Calculated properties

| Crystal | Space group | Case | Theory | Remark | Result | observed |
|---|---|---|---|---|---|---|
| orthorhombic LaScO3 | Pnma | +2% biaxial strain in the (001) plane | HSEsol | - | calculated band gap 5.80 eV | unstrained LaScO3 (Pnma): band gap = 6.0 eV (onset of optical conductivity) |
| Ca₂HfO₆V | P4/mmm | - | r²SCAN | - | N(E_F) 0.189 states/eV per atom; degree of spin polarisation around E_F 100 % | - |
| Sn3Ge5C2 | Imm2 | -3% biaxial strain in the (001) plane | GGA-PBE | - | strain energy per atom 15.11 meV/atom; ⟨σ_∥⟩ (tension positive) -3.341 GPa | - |
| Cs₂FeGaS₄ | C2 | biaxial ε_∥ = +3%, (001) plane | LDA | - | electron effective mass 3.33 mₑ | - |
| Ba₂LaO₆Ta | R3̄ | biaxial ε_∥ = +2%, (0001) plane | PET-OMat-S (machine-learned potential) | - | volume per atom 17.0 Å^3/atom | - |
| S₂Sc₂Se | P3̄m1 | - | PBE+D3(BJ) | without LO-TO splitting | highest Γ-point phonon frequency 368 1/cm | - |
| Mo₃S₆Te₂V | Pm | +0.8% uniaxial deformation along [100] | r2SCAN+D3(BJ) | - | a-axis length 5.997 angstrom; b-axis length 3.216 angstrom; c 12.63 angstrom; D_calc 5.462 g/cm3; average nearest-neighbour interatomic distance 2.437 angstrom; shortest S–X distance (X in the first shell) 2.317 angstrom | - |
| titanium(IV) oxide(B) | C2/m | (001) biaxial strain, ε_∥ = +1.6%, ε_⊥ = 0 | GGA-PBE | - | strain energy per atom 7.799 meV/atom; ⟨σ_∥⟩ (tension positive) 6.347 GPa | - |
| AgLiMgSn | F4̄3m | - | PET-MAD-S 1.6 (machine-learned potential) | - | min. optical phonon freq. at Γ (imag. as negative) 114.3 1/cm | - |
| GaIn₃Sb₄ | Amm2 | - | rev-vdW-DF2 | - | min. optical phonon freq. at Γ (imag. as negative) -105.9 1/cm | - |
| Pb2Ge2Se3Te3 | Cm | -3% biaxial strain in the (001) plane | LDA | - | density of states N(E) averaged over approximately E_F ± 0.2 eV 0.540 states/eV per atom; strain energy per atom 6.516 meV/atom; ⟨σ_∥⟩ (tension positive) -1.284 GPa | - |
| BaCu₂GeO₄ | P3̄m1 | - | MACE-MPA-0 (machine-learned potential) | without LO-TO splitting | highest Γ-point phonon frequency 712 1/cm | - |
| CMo₂N₂Nb | P6̄m2 | biaxial ε_∥ = -0.5%, (112̄0) plane | PET-OMat-S (machine-learned potential) | - | strain energy per atom 1.173 meV/atom; ⟨σ_∥⟩ (tension positive) -3.669 GPa | - |
| AgBa₂Sb | Fm3̄m | biaxial ε_∥ = -1%, (110) plane | PBE+D3(BJ) | - | volume per atom 34.5 Å^3/atom | - |
| La₃LuO₆ | R3̄ | - | SevenNet-0 (machine-learned potential) | - | Voigt–Reuss–Hill shear modulus 41.27 GPa; VRH-averaged elastic modulus E 110.8 GPa; elastic stiffness coefficient c11 190.8 GPa; elastic stiffness coefficient c12 85.83 GPa; elastic stiffness coefficient c13 94.03 GPa; elastic stiffness coefficient c33 139.0 GPa | - |
| MoN₂V | P6₃/mmc | - | LDA | - | density of states N(E) averaged over approximately E_F ± 0.2 eV 0.427 states/eV per atom | - |
| C₂NbTa | P6̄m2 | +3% uniaxial deformation along [112̄0] | GGA-PBE | - | volume per atom 13.2 Å^3/atom | - |
| N₄Nb₃Ta | Pmm2 | biaxial ε_∥ = -1.5%, (001) plane | LAK | - | density of states N(E) averaged over approximately E_F ± 0.2 eV 0.159 states/eV per atom | - |
| GePdPt₃Si₃ | Pm | - | AM05 | - | formation energy from the elements -0.67 eV/atom | - |
| AgCoF₆K₂ | Fm3̄m | (001) biaxial strain, ε_∥ = +1%, ε_⊥ = 0 | GGA-PBE | doubtful: the cells may differ in a second way, such as a distortion that only some of them made, so their differences needn't come from the stated change | average nearest-neighbour interatomic distance 2.211 angstrom; shortest Ag–X distance (X in the first shell) 2.337 angstrom; first-shell Ag bond distance (max.) 2.370 angstrom | - |
| GaIn₂P₃ | Cm | - | GGA-PBE | - | min. optical phonon freq. at Γ (imag. as negative) 53.15 1/cm | - |
| AgAlSSe | Cc | (010) biaxial strain, ε_∥ = +1.5%, ε_⊥ = 0 | GGA-PBE | - | hole effective mass m_h* harmonically averaged over directions 0.501 mₑ; strain energy per atom 3.954 meV/atom; ⟨σ_∥⟩ (tension positive) 1.812 GPa | - |
| CaFeO2 | P4/mmm | on the lattice of CaCuO2 | WC | - | bulk modulus 116 GPa | - |
| Te₂VZr₆ | P6̄2m | - | RPBE | - | density of states N(E) averaged over approximately E_F ± 0.2 eV 0.947 states/eV per atom | - |